Simulation summary

SrPtTl6 in P4/mmm
functional: DFT-PBEsol
N(E) within ~0.2 eV of E_F: 0.371 states/eV per atom

TlTe in I4/mcm
functional: WC
theoretical band gap: 0.00 eV

SiGe in P-4m2, +1% biaxial strain parallel to (100)
functional: r2SCAN-L
threshold energy for strong absorption (10 per micrometer): 1.987 eV
reflectivity R(λ = 589 nm): 45.61 %
589 nm refractive index: 5.038
optical extinction coefficient at a wavelength of 589 nm: 0.771
193 nm refractive index: 0.813
optical extinction coefficient at a wavelength of 193 nm: 2.639

Lu2C in R-3m, cell parameters taken from Y2C
functional: CHGNet 0.3.0 (machine-learned potential)
G_VRH: 11.89 GPa
E_VRH: 30.78 GPa
elastic tensor component C11: 94.78 GPa
elastic tensor component C12: 34.57 GPa
elastic tensor component C13: 11.91 GPa
elastic tensor component C33: 14.50 GPa

VTl2F4 in I4/mmm
functional: DFT-r2SCAN
unit-cell edge length a: 4.138 Å
cell length c: 13.95 Å
calculated density: 7.448 g/cm^3
mean NN distance: 2.277 Å
shortest bond length from V to its first coordination sphere: 2.069 Å
maximum first-shell bond length around vanadium: 2.070 Å

SnGe4Si7 in Cm, -3% equibiaxial strain in (010), other strain components zero
functional: GFN1-xTB (tight binding)
elastic strain energy: 26.45 meV atom⁻¹
mean in-plane normal stress in the tension-positive convention: -6.366 GPa

PbHfSiO5 in C2/c, +1.5% biaxial strain in the (100) plane
functional: M11
theoretical minimum direct band gap: 10.21 eV

Ca2MoO4 in Cmce, at a pressure of 8 GPa
functional: DFT-r2SCAN
volume per atom: 12.2 Å³/atom

Cd4SnSe2Te3 in R3m
functional: DFT (LDA)
N(E) within ~0.2 eV of E_F: 0.155 states/eV per atom

CaBSbO5 in P3121
functional: SevenNet-l3i5 (machine-learned potential)
elastic tensor component C11: 82.96 GPa
elastic tensor component C12: 79.08 GPa
elastic tensor component C13: 39.61 GPa
elastic tensor component C33: 213.4 GPa
elastic tensor component C44: -12.97 GPa

RuNi3Al4 in P4/mmm
functional: DFT-PBEsol
remark: without LO-TO splitting
maximum zone-center phonon frequency (no LO-TO splitting): 423 1/cm

CrFe5Al2 in I4/mmm, uniaxial [001] strain of -1.2%
functional: PET-OMat-S (machine-learned potential)
volume per atom: 11.3 Å³/atom

Cd4N2Se in Cmcm
functional: PET-OMat-S (machine-learned potential)
remark: without LO-TO splitting
maximum zone-center phonon frequency (no LO-TO splitting): 444 1/cm

VOF2 in C2/c
functional: DFT-PBEsol
N(E) within ~0.4 eV of E_F: 0.425 states/eV per atom
spin polarization P close to the Fermi level: 92.19 %
maximum atom-resolved spin moment: 1.025 Bohr magnetons

3R-AgAlO2, uniaxial [1-100] strain of -0.8%
functional: DFT-HSE06
strain averaged over the two transverse directions: 0.148 %

Sr3CaSe4 in Pm-3m, +1.12% shear strain between [110] and [001]
functional: DFT-PBEsol
ε_s: 12.8

Ba2ZnAl in Imm2
functional: optB88-vdW
remark: doubtful: the k-mesh, or the interpolation on it, may be too coarse
N(E) within ~0.2 eV of E_F: 0.748 states/eV per atom
avg. Fermi velocity v_F: 3.661 10⁵ m/s

Pt2Ni9Ge in I4/mmm, I4/mmm atomic arrangement with 56% mixed pairs
functional: DFT-PBEsol
N(E) within ~0.4 eV of E_F: 1.401 states/eV per atom
spin polarization P close to the Fermi level: -32.48 %
maximum atom-resolved spin moment: 0.528 Bohr magnetons
ΔE relative to the P4/mmm configuration: -0.128 meV atom⁻¹

WMn2Zn in P4/mmm
functional: DFT-PBEsol
longitudinal acoustic velocity (polycrystalline average): 5.444 km s⁻¹
v_t (polycrystal): 2.957 km s⁻¹
Debye temperature (elastic): 422.6 K

Zn2SnSiP4 in I-4
functional: DFT (LDA)
elastic tensor component C13: 67.21 GPa
elastic tensor component C33: 131.2 GPa
elastic tensor component C44: 63.29 GPa
polycrystalline Poisson's ratio ν (Hill average): 0.268
longitudinal acoustic velocity (polycrystalline average): 6.083 km s⁻¹
v_t (polycrystal): 3.423 km s⁻¹

Zr3O in P6322
functional: DFT-PBEsol
volume per atom: 17.4 Å³/atom
lab value: Zr3O (R-3c): volume = 17.83 Å³/atom (diffraction)

Al4NbC5 in I4/m, on the lattice of Hf4NbC5
functional: DFT-r2SCAN
N(E) within ~0.2 eV of E_F: 0.536 states/eV per atom

Cd5ZnSSe5 in P3m1
functional: DFT-PBEsol
electron band mass: 0.07 mₑ

Cr3BP in Cmcm
functional: SevenNet-0 (machine-learned potential)
remark: doubtful: it relaxed to a cell whose proportions differ from the given one's by over 8%
G_VRH: 57.21 GPa
E_VRH: 157.2 GPa
polycrystalline Poisson's ratio ν (Hill average): 0.374
longitudinal acoustic velocity (polycrystalline average): 6.681 km s⁻¹
v_t (polycrystal): 2.997 km s⁻¹
Debye temperature (elastic): 462.4 K

Ta2Co in I4/mcm
functional: PBEsol+DMFT
maximum PM-phase persistent d-shell moment: 0.091 Bohr magnetons
largest instantaneous d-shell magnetic moment: 1.434 Bohr magnetons
mass enhancement m*/m: 1.077

C10H24Cu2N4O8 in P-1, at 0.5 GPa
functional: r2SCAN+D3(BJ)
remark: not the ground state; doubtful: two programs disagree under rVV10
unit-cell edge length a: 6.032 Å
cell length c: 8.126 Å

GeSnSTe in R3m
functional: DFT-PBEsol
remark: doubtful: the gap is so narrow that the bands may be inverted
hole eff. mass (directional harmonic avg.): 0.172 mₑ

MnPd7 in R-3m
functional: DFT-PBEsol
K_0: 194 GPa

WSn2 in Fddd
functional: DFT-r2SCAN
K_0: 136 GPa

Cd2Hg2ZnSe3S2 in Cm, +2% equibiaxial strain in (100), other strain components zero
functional: DFT-PBEsol
elastic strain energy: 7.467 meV atom⁻¹
mean in-plane normal stress in the tension-positive convention: 2.364 GPa

InS in P63/mmc
functional: AK13
electron band mass: 0.33 mₑ
lab value: InS (orthorhombic, Pnnm): electron mass = 0.4 m_e

SrPt2P2 in I4/mmm
functional: DFT-r2SCAN
theoretical band gap: 0.00 eV